DFT results

Calculations on ReNi4Pd2Zn (space group P-4m2) with MACE-MPA-0 (machine-learned potential) (remark: without LO-TO splitting) yield a top zone-centre optical mode of 233 cm⁻¹.
Calculations on KSbF4 (space group C2, no. 5) with SevenNet-0 (machine-learned potential) (remark: without LO-TO splitting) yield a top zone-centre optical mode of 459 cm⁻¹.
With r2SCAN+D3(BJ), we obtain for ordered W0.5Mo0.5S0.5Se1.5 (space group Pm, no. 6) a shortest Mo–X distance (X in the first shell) of 2.410 angstrom and a maximum distance from Mo to its first-shell neighbors of 2.538 angstrom.
Calculations on the rubidium tungsten bromide Rb2WBr6 (space group Fm-3m, no. 225) with HSE06 hybrid DFT yield a volume of 33.4 Å³ per atom. Measurements on it find a volume of 32.06 Å³/atom (diffraction).
With GGA-PBEsol, we obtain for intermetallic CoRh (space group P4/nmm, no. 129) a volume of 12.0 Å³ per atom.
With rev-vdW-DF2, we obtain for the manganese zirconium oxide MnZr3O8 (space group R-3m, no. 166) a net magnetic moment μ of 0.25 μ_B/atom.
With GGA-PBEsol, we obtain for the cobalt nickel zinc oxide CoNiZnO4 (space group Imma, no. 74) (at 2.5 GPa) a net magnetic moment μ of 0.14 μ_B/atom.
Calculations on intermetallic Ni3PtPd3Al (space group C2/c, no. 15) with r2SCAN meta-GGA yield a density of states within about 0.4 eV of the Fermi energy of 0.763 states/eV per atom, a near-EF spin polarization of -53.69 % and a maximum local spin moment of 0.763 Bohr magnetons.